compound, space group, system, measured, functional, remark, average volume per atom [Å3/atom]
Mn2FeGe, "F-43m, no. 216", -, -, r2SCAN+rVV10, -, 12
MgCd2Hg2Se5, "I-4m2, no. 119", uniaxial [110] strain of -2.4%, -, PBEsol, -, 28
AlB2-type MgB2, P6/mmm, -, volume = 9.68 Å³/atom (diffraction), LDA, -, 9
BaBiAsO6, "P312, no. 149", -, -, MS-PBEl, -, 16
MgZn2In2O6, R3m, -1% biaxial strain in the (11-20) plane, -, MACE-MPA-0 (machine-learned potential), -, 13
InAl2As2Bi, "P3m1, no. 156", -, -, PBEsol, -, 27
TiIrPdCu, "F-43m, no. 216", -, -, HSE06, -, 14
Nb2SiP, "P4mm, no. 99", -, -, PBEsol, -, 15
PtTe5, "Cmmm, no. 65", P = 1.5 GPa, -, optB88-vdW, -, 29
SrPb5Te6, "C2/m, no. 12", -, -, r2SCAN+rVV10+SOC, -, 35
Fe4Ag5, "I4/mmm, no. 139", -, -, MACE-MPA-0 (machine-learned potential), -, 16
CuIn3Sb2S2, "P-4m2, no. 115", -, -, SevenNet-l3i5 (machine-learned potential), -, 28
SrMgPdSnGe, C2221, -, -, HISS, -, 23
ZrRhAg2, "I4/mmm, no. 139", -, -, LDA, -, 16
La5YCl6, "Cm, no. 8", -, -, rVV10, -, 32
Ir2PtZn4, "Cmmm, no. 65", -, -, PBEsol, -, 15
Rb2NaCaF6, Fm-3m, at 6 GPa, -, PET-MAD-S 1.6 (machine-learned potential), -, 15
Mg2STe, "I-42d, no. 122", -, -, r2SCAN, -, 28
β-WB, "Cmcm, no. 63", -, WB (I41/amd): volume = 10.27 Å³/atom (diffraction), mBEEF, -, 10
WO2F2, "Cmcm, no. 63", -, -, rVV10, -, 13
CoAl2, Cmcm, -, -, HSE06, -, 13
Ta2Ru, "P4/mmm, no. 123", -, -, PBEsol, -, 16
Mg4NbO5, "I4/m, no. 87", -, -, PET-OMat-S (machine-learned potential), -, 10
ScInBiO2, "I4mm, no. 107", -, -, r2SCAN, -, 18
rocksalt CsBr, "Fm-3m, no. 225", -, -, r2SCAN, -, 49
RuPt3, "Pmmm, no. 47", -, -, PET-MAD-S 1.6 (machine-learned potential), -, 15
orthorhombic CuGeO3, Pmma, -, volume = 11.95 Å³/atom (diffraction), rVV10, not the ground state, 12
Sr2SSe, "R3m, no. 160", -, -, r2SCAN, -, 29
Sr6SSe3Te2, "C2/m, no. 12", -, -, PBEsol, -, 31
Sc2Co3Ga, R-3m, -1% uniaxial strain along [1-100], -, LDA, -, 13
LaCo4Al3, R-3m, -, -, LDA, -, 14
hexagonal close-packed Lu, -, +1% biaxial strain parallel to (11-20), unstrained Lu (P63/mmc): volume = 29.69 Å³/atom (diffraction), PBEsol, -, 28